Task: estimate the LDA result for a (11-20)-oriented MgZnSSe surface (P3m1) (8.1 Å thick) (remark: doubtful: it includes the strain energy of another functional's geometry).
Answer: surface energy per unit area 0.45 J m⁻²

Q: What does PBE give for the neutral P vacancy in GaP (R-3m) (simulation box of 28 atoms)?
A: The average outward breathing displacement of the defect's nearest neighbours is -0.190 Å and the largest host-atom relaxation distance is 0.393 Å.

Task: estimate the LDA result for the neutral W vacancy in NbWS<sub>3</sub>Se (P3m1) (simulation box of 24 atoms).
Answer: N(E) within ~0.4 eV of E<sub>F</sub> 0.629 states/eV per atom

Q: What does PBE give for a free-standing 2D crystal of Sn<sub>3</sub>H (F substitution at the outermost H sites)?
A: The average nearest-neighbour interatomic distance is 2.414 Å, the vertical distance between the top and bottom atoms is 14.74 Å and the nearest-neighbour distance from a substitution site to the rest of the slab is 1.950 Å.

Q: What does HSE06@PBE give for GaAl<sub>2</sub>N<sub>3</sub> (R3)?
A: The calculated widest band gap in the vicinity of the Fermi level is 4.490 eV and the calculated energy of the lowest unoccupied state relative to the highest occupied state is 4.490 eV.
When GaAl2N3 (alloy, P63mc) is measured, the band gap is 4.87 eV (film, optical transmittance and reflectance).

Q: What does PBE give for the (001) surface of Nb2W (Fmmm) (20.6 Å film) (remark: doubtful: it includes the strain energy of another functional's geometry)?
A: The surface energy per unit area is 2.09 J m⁻².

Q: What does PBEsol give for the neutral N vacancy in wurtzite AlN (P6<sub>3</sub>mc) (simulation box of 36 atoms)?
A: The average outward breathing displacement of the defect's nearest neighbours is -0.026 Å and the largest host-atom relaxation distance is 0.036 Å.

Q: What does PBE+D3(BJ) give for a free-standing 2D crystal of alpha-SnO (thickness 1 layer)?
A: The cleaving energy is 0.56 J m⁻².

Task: estimate the PBE result for a (10-10)-oriented AgAl surface (P-3m1) (10.3 Å thick).
Answer: WF 4.34 eV

Q: What does PBE give for a (1 1 0)-oriented antifluorite Rb<sub>2</sub>Se surface (11.5 Å thick)?
A: The E<sub>vac</sub> − E<sub>CBM</sub> is 1.80 eV.

Task: estimate the r2SCAN result for a (1 1 0)-oriented Fe<sub>5</sub>PtNi<sub>4</sub> surface (Pmmm) (8.4 Å thick).
Answer: WF 4.92 eV

Q: What does LDA give for a (11-20)-oriented CdHgSe<sub>2</sub> surface (P3m1) (4.3 Å thick)?
A: The E<sub>vac</sub> − E<sub>CBM</sub> is 3.95 eV.

Q: What does PBE give for Li at the Cd position (site 2 of 3) in MgCd<sub>3</sub>Zn<sub>2</sub>S<sub>6</sub> (P3m1) (1 out of 9) (remark: doubtful)?
A: The net magnetic moment of the simulation cell (spin only) is 0.232 μ_B and the maximum site-projected spin moment is 0.029 μ_B.

Task: estimate the LDA result for a free-standing 2D crystal of MgH<sub>4</sub>ZnO<sub>4</sub> (P2/m) (2 monolayers).
Answer: cleaving energy 0.99 J m⁻²

Q: What does PBE+D3(BJ) give for a free-standing 2D crystal of MoSeTe (P6<sub>3</sub>mc) (2 monolayers)?
A: The average nearest-neighbour interatomic distance is 2.595 Å, the vertical distance between the top and bottom atoms is 10.10 Å and the avg. interlayer spacing is 6.604 Å.

Task: estimate the r2SCAN+D3(BJ) result for Hf<sub>3</sub>ZrTe<sub>4</sub>SSe<sub>3</sub> (Cm).
Answer: cell volume per atom 28.1 Å³/atom

Q: What does PBEsol give for a (1 1 0)-oriented RuIrGeSi surface (P4mm) (6.2 Å thick)?
A: The WF is 4.94 eV.

Task: estimate the PBEsol+D3 result for a free-standing 2D crystal of In<sub>2</sub>TeSe (R3m) (2 monolayers) (remark: doubtful).
Answer: ionization potential (IP) 5.12 eV

Q: What does PBEsol give for a (001) film of Fe3Ni2 (about 13 Å thick ({100} on the underlying tetragonal axes))?
A: The WF is 4.56 eV.

Q: What does r2SCAN give for CsRbPdBrCl<sub>5</sub> (Imm2)?
A: The mixing energy relative to CsRbPdCl<sub>6</sub> and CsRbPdBr<sub>6</sub> in the F-43m structure is 2.244 meV per atom.

Task: estimate the PBE result for Na<sub>2</sub>AgCuI<sub>4</sub> (P-42m).
Answer: bulk modulus K 18 GPa

Task: estimate the LDA result for a free-standing 2D crystal of BiSb<sub>3</sub>Te<sub>6</sub> (Pm) (2 monolayers).
Answer: ionization potential (IP) 5.03 eV

Task: estimate the PBE result for As at the Se position in a sheet of VSe<sub>2</sub> (4.17% As substitution).
Answer: vertical distance between the top and bottom atoms 3.219 Å, average bond length at the dopant site (3 nearest neighbors) 2.521 Å and relative change in area per atom -0.515 %

Task: estimate the r2SCAN result for a (001) film of Sc2InN3 (about 10 Å thick ({110} on the underlying cubic axes)).
Answer: ionization potential (IP) 3.81 eV